First-principles data

Within LDA (VWN), Ni4SiGe3 in R3 is found to have a theoretical band gap of 0.00 eV.
Mo3Ag in P2/m was studied in EAM (force field) (remark: without LO-TO splitting), where its highest zone-center phonon equals 257 cm⁻¹.
Within GW (G₀W₀@PBE), tetragonal PbTiO3 in P4mm (-1.5% uniaxial strain along [110]) is found to have a theoretical smallest direct gap of 4.434 eV.
InAl₃Sb₄ in No. 38 (-1% uniaxial strain along [001]) was studied in DFT-PBE, where its electron effective mass equals 0.06 electron masses.
Experiment gives Ge2Sb2Te5 (P-3m1) a = 4.2, c = 17.2 Å (stable trigonal, electron diffraction) and a density of 6.441 g/cm³ (trigonal, X-ray density). Within rev-vdW-DF2, hexagonal Ge₂Sb₂Te₅ in No. 164 is found to have a lattice constant a of 4.276 Å, a lattice constant c of 17.13 Å, a density of 6.285 g/cm³, a mean distance to the nearest neighbour of 3.002 Å, a shortest distance from Sb to its first shell of neighbours of 3.014 Å and a longest distance from Sb to its first shell of neighbours of 3.193 Å.
Within DFT-PBE, GaAlNAs in No. 160 (on the lattice of GaAlNP) is found to have a mean distance to the nearest neighbour of 2.080 Å and a mean distance from the As site to its first shell of neighbours of 1.965 Å.
In the lab, unstrained GeO2 (P42/mnm) shows a volume of 9.20 Å³/atom (diffraction). alpha-cristobalite GeO₂ in No. 92 (-1.6% biaxial strain in the (110) plane) was studied in DFT-PBEsol, where its volume equals 14.5 Å³ per atom.
ZrSSe in No. 156 (-2.4% uniaxial strain along [11-20]) was studied in GFN1-xTB (tight binding) (remark: doubtful: it relaxed to a cell whose proportions differ from the given one's by over 8%), where its lowest optical phonon at the zone centre (negative if imaginary) equals 122.5 cm⁻¹.